crystal	symmetry	case	functional	remark	volume [Å³ per atom]	expt.
Mg2CdZnO4	R3m	uniaxial strain ∥ [0001]: +3%	PBEsol	-	10.5	-
NiAs-type SnCu	P63/mmc	-	r2SCAN+SOC	-	18.6	volume 19.33 Å³/atom (diffraction)
N2SeS2O2	C2/c	-	rVV10	-	17.6	-
Cu2In4SbPSe4	C222	-	PET-OMat-S (machine-learned potential)	-	27.2	-
CdSiPBi	I212121	-	PBEsol	-	26.2	-
CdGaSbTe	R3m	under biaxial strain of +1.5% in the (0001) plane	LDA	-	30.8	-
carbon diselenide	Cmce	pressure: 1.5 GPa	HSE06+D3	-	26.6	-
Pt2CuAl	Pmmm	-	AM05	-	13.5	-
KBO2	I-42d	-	r2SCAN	-	10.0	KBO2 (R-3c): volume 14.37 Å³/atom (diffraction)
LiZrRuAs	F-43m	-	LDA	-	14.3	-
magnesium orthogermanate	Fd-3m	-	HISS	-	9.9	volume 10.01 Å³/atom (diffraction)
GdAuZn2Ga	I-4m2	-	PBEsol	-	18.4	-
CdTlAs3O6	R3	-	HSE06	-	20.2	-
TiPdGe	P63/mmc	-	SCAN+rVV10	-	14.9	TiPdGe (P-62m): volume 15.52 Å³/atom (293 K, diffraction)
HfRu2Ge	Fm-3m	-	MACE-MPA-0 (machine-learned potential)	-	15.1	-
Mg2Ge4S3Se3	Cm	-	HSE06	-	21.1	-
Zr3SnO8	Cm	-	PBEsol	-	14.6	-
As2CuO4	P4/ncc	-	PBEsol	not the ground state	13.1	As2CuO4 (P42/mbc): volume 14.65 Å³/atom (diffraction)
La2HfZrO7	Cm	-	r2SCAN	-	18.1	-
ordered Mg0.75Zn0.25O	I4/mmm	-	rigid-ion Morse (force field)	-	9.4	-
TaP	I41md	-0.8% uniaxial strain along [110]	B1WC	-	15.3	-
BaWAs3	C2/m	at 3 GPa	HSE06	-	26.9	-
Pd8Ga	I4/mmm	-	GFN1-xTB (tight binding)	-	15.4	-
Mg2Zn3S3Te2	R3m	+2% uniaxial strain along [1-100]	HSE06	-	24.8	-
Ba2ScTiO6	Fm-3m	-	TM	-	13.7	-
TiHfCN	I-4m2	-	r2SCAN	-	11.0	-
beta-WB	Cmcm	-	PET-OMat-S (machine-learned potential)	-	10.5	WB (I41/amd): volume 10.27 Å³/atom (diffraction)
Ti2In	P63/mmc	-	r2SCAN	-	18.4	-
GaB2P2Sb	P3m1	pressure: 5 GPa	SevenNet-l3i5 (machine-learned potential)	-	15.6	-
ordered Mg0.75Hg0.25Te	P-43m	pressure: 2 GPa	HSE06	-	32.5	-
TiNbMoCu5	P4/mmm	-	HSEsol	-	13.2	-
NbMo3	Fm-3m	-	PET-OMat-S (machine-learned potential)	-	16.3	-